Simulation summary

crystal & symmetry & case & theory & result & experiment \\
\hline
ZnInPO & Pmc2₁, No. 26 & - & r²SCAN & lattice constant a 3.886 Å; lattice constant b 6.204 Å; lattice constant c 5.891 Å; density 5.312 g/cm³; mean distance to the nearest neighbour 2.156 Å; mean distance from In to its 2 nearest neighbours 2.214 Å & - \\
Sr₂AuBi & Fm3̄m, No. 225 & - & HSE06 & lattice constant a 7.997 Å; density 7.548 g/cm³; mean distance to the nearest neighbour 3.463 Å; mean distance from Au to its 8 nearest neighbours 3.463 Å & - \\
Ga₂SSe₂ & I4₁md, No. 109 & - & HSE06 & lattice constant a 7.010 Å; lattice constant c 11.34 Å; density 3.927 g/cm³; mean distance to the nearest neighbour 2.305 Å; mean distance from Ga to its 4 nearest neighbours 2.399 Å & - \\
ThSnS3 & P21/m & - & HSE06 & lattice constant a 8.025 Å; lattice constant b 3.990 Å; lattice constant c 8.506 Å; density 5.913 g/cm³; mean distance to the nearest neighbour 2.732 Å; β of the conventional cell 112.8 ° & - \\
ordered Hf₀.₅Zr₀.₅TaGe & I4mm, No. 107 & - & r²SCAN & lattice constant a 3.864 Å; lattice constant c 14.80 Å; density 11.67 g/cm³; mean distance to the nearest neighbour 2.768 Å; mean distance from Hf to its 5 nearest neighbours 2.798 Å & - \\
MoAu₃ & I4/mmm, No. 139 & - & PBEsol & lattice constant a 4.184 Å; lattice constant c 7.551 Å; density 17.25 g/cm³; mean distance to the nearest neighbour 2.818 Å; mean distance from Au to its 12 nearest neighbours 2.865 Å & - \\
ThSi2-type YSi₂ & I4₁/amd, No. 141 & - & r²SCAN & lattice constant a 3.977 Å; lattice constant c 14.55 Å; density 4.186 g/cm³; mean distance to the nearest neighbour 2.582 Å; mean distance from Si to its 3 nearest neighbours 2.362 Å & a = 4.04, c = 13.42 Å (alpha-ThSi2 type), density = 4.39 g/cm³ (tetragonal, theoretical density) \\
In₂N & P6₃mc, No. 186 & - & r²SCAN & lattice constant a 3.401 Å; lattice constant c 10.37 Å; density 7.792 g/cm³; mean distance to the nearest neighbour 2.382 Å; mean distance from In to its 3 nearest neighbours 2.387 Å & - \\
V2Fe & I4/mmm & - & PBEsol & lattice constant a 2.862 Å; lattice constant c 8.662 Å; density 7.381 g/cm³; mean distance to the nearest neighbour 2.471 Å; mean distance from V to its 14 nearest neighbours 2.654 Å & - \\
Sb₂SSe₂ & - & atomically thin sheet, two monolayers stacked with a 180° twist, selenium above selenium & HSE06+D3 & lattice constant a 3.953 Å; mean distance to the nearest neighbour 2.786 Å; height between the outermost atoms 16.98 Å; spacing of the two layers' centres 10.35 Å & - \\
NbIrNi₄ & F4̄3m, No. 216 & - & r²SCAN & lattice constant a 6.600 Å; density 12.01 g/cm³; mean distance to the nearest neighbour 2.461 Å; mean distance from Ir to its 16 nearest neighbours 2.766 Å & - \\
LaWN₂ & P4/mmm, No. 123 & - & r²SCAN & lattice constant a 4.036 Å; lattice constant c 3.540 Å; density 10.10 g/cm³; mean distance to the nearest neighbour 2.185 Å; mean distance from W to its 4 nearest neighbours 2.018 Å & - \\
V3Ni & Pm-3n & - & r²SCAN & lattice constant a 4.641 Å; density 7.028 g/cm³; mean distance to the nearest neighbour 2.389 Å; mean distance from Ni to its 12 nearest neighbours 2.594 Å & a = 4.71 Å (A15) \\
LaNiGe₂ & Cmcm, No. 63 & - & r²SCAN & lattice constant a 4.325 Å; lattice constant b 16.86 Å; lattice constant c 4.240 Å; density 7.366 g/cm³; mean distance to the nearest neighbour 2.576 Å; mean distance from Ni to its 5 nearest neighbours 2.408 Å & - \\
MnP-type PdGe & - & - & r²SCAN & lattice constant a 5.797 Å; lattice constant b 3.544 Å; lattice constant c 6.282 Å; density 9.215 g/cm³; mean distance to the nearest neighbour 2.495 Å; mean distance from Pd to its 10 nearest neighbours 2.743 Å & a = 5.8, b = 3.5 Å (powder, X-ray diffraction, on the paper's own axes) \\
PbAt₂ & - & atomically thin sheet, bilayer, 0° twist, At over deeper-lying At & r²SCAN+rVV10 & lattice constant a 4.615 Å; mean distance to the nearest neighbour 3.317 Å; height between the outermost atoms 11.24 Å; spacing of the two layers' centres 7.287 Å & - \\
PbZnSeTe & - & atomically thin sheet, two monolayers stacked with a 180° twist, selenium over hollow sites & HSE06+D3 & lattice constant a 4.268 Å; mean distance to the nearest neighbour 2.683 Å; height between the outermost atoms 13.13 Å; spacing of the two layers' centres 8.159 Å & - \\
Cs₂AuCuSe₂ & C2/m, No. 12 & - & HSE06 & lattice constant a 15.76 Å; lattice constant b 5.501 Å; lattice constant c 5.467 Å; density 4.797 g/cm³; mean distance to the nearest neighbour 2.774 Å; β of the conventional cell 90.82 ° & - \\
RbBrF & I4/mmm, No. 139 & - & HSE06 & lattice constant a 4.087 Å; lattice constant c 19.83 Å; density 3.698 g/cm³; mean distance to the nearest neighbour 2.543 Å; mean distance from Rb to its 5 nearest neighbours 2.875 Å & - \\
MnCo₂Ge & Fm3̄m, No. 225 & - & PBEsol & lattice constant a 5.653 Å; density 9.025 g/cm³; mean distance to the nearest neighbour 2.448 Å; mean distance from Ge to its 8 nearest neighbours 2.448 Å & a = 5.743 Å (L2_1 Heusler, bulk) \\
WSTe & - & atomically thin sheet, parallel bilayer, S-on-Te stacking & r²SCAN+D3(BJ) & lattice constant a 3.346 Å; mean distance to the nearest neighbour 2.522 Å; height between the outermost atoms 10.61 Å; spacing of the two layers' centres 7.241 Å & - \\
Sc₃ZnN & Pm3̄m, No. 221 & - & r²SCAN & lattice constant a 4.387 Å; density 4.214 g/cm³; mean distance to the nearest neighbour 2.375 Å; mean distance from Sc to its 2 nearest neighbours 2.193 Å & - \\
ordered NbAs₀.₅P₀.₅ & Cm, No. 8 & - & r²SCAN & lattice constant a 12.09 Å; lattice constant b 3.391 Å; lattice constant c 6.805 Å; density 7.234 g/cm³; mean distance to the nearest neighbour 2.557 Å; β of the conventional cell 106.2 ° & - \\
SrSb2 & P21/m & - & r²SCAN & lattice constant a 4.934 Å; lattice constant b 4.337 Å; lattice constant c 9.344 Å; density 5.628 g/cm³; mean distance to the nearest neighbour 3.092 Å; β of the conventional cell 102.2 ° & a = 4.887, b = 4.28, c = 9.177 Å (experimental cell quoted from ICSD entry 52307, on the paper's own axes) \\
CaPd₂GeSi & I4mm, No. 107 & - & r²SCAN & lattice constant a 4.232 Å; lattice constant c 10.04 Å; density 6.527 g/cm³; mean distance to the nearest neighbour 2.589 Å; mean distance from Ge to its 5 nearest neighbours 2.513 Å & - \\
ScNi₄Zn & F4̄3m, No. 216 & - & r²SCAN & lattice constant a 6.691 Å; density 7.652 g/cm³; mean distance to the nearest neighbour 2.491 Å; mean distance from Zn to its 16 nearest neighbours 2.804 Å & - \\
LuOBr & - & atomically thin sheet & HSE06+D3 & lattice constant a 3.752 Å; mean distance to the nearest neighbour 2.452 Å; height between the outermost atoms 6.600 Å & - \\
B11 TiAu & P4/nmm & - & r²SCAN & lattice constant a 3.327 Å; lattice constant c 6.091 Å; density 12.06 g/cm³; mean distance to the nearest neighbour 2.722 Å; mean distance from Au to its 14 nearest neighbours 2.992 Å & a = 3.33 Å (TiCu type (B11), room-temperature phase) \\
cubic Laves phase LaAl₂ & Fd3̄m, No. 227 & - & r²SCAN & lattice constant a 8.125 Å; density 4.777 g/cm³; mean distance to the nearest neighbour 3.038 Å; mean distance from La to its 16 nearest neighbours 3.406 Å & a = 8.125 Å (C15), density = 4.74 g/cm³ (X-ray density) \\
VCuAl & P4/nmm, No. 129 & - & r²SCAN & lattice constant a 3.068 Å; lattice constant c 8.435 Å; density 5.918 g/cm³; mean distance to the nearest neighbour 2.508 Å; mean distance from Al to its 14 nearest neighbours 2.770 Å & - \\
TiZnGa & P6₃/mmc, No. 194 & - & r²SCAN & lattice constant a 4.203 Å; lattice constant c 5.905 Å; density 6.726 g/cm³; mean distance to the nearest neighbour 2.565 Å; mean distance from Zn to its 3 nearest neighbours 2.427 Å & - \\
Mn2AlIn & P4/mmm & - & PBEsol & lattice constant a 3.957 Å; lattice constant c 3.728 Å; density 7.158 g/cm³; mean distance to the nearest neighbour 2.718 Å; mean distance from In to its 12 nearest neighbours 2.745 Å & - \\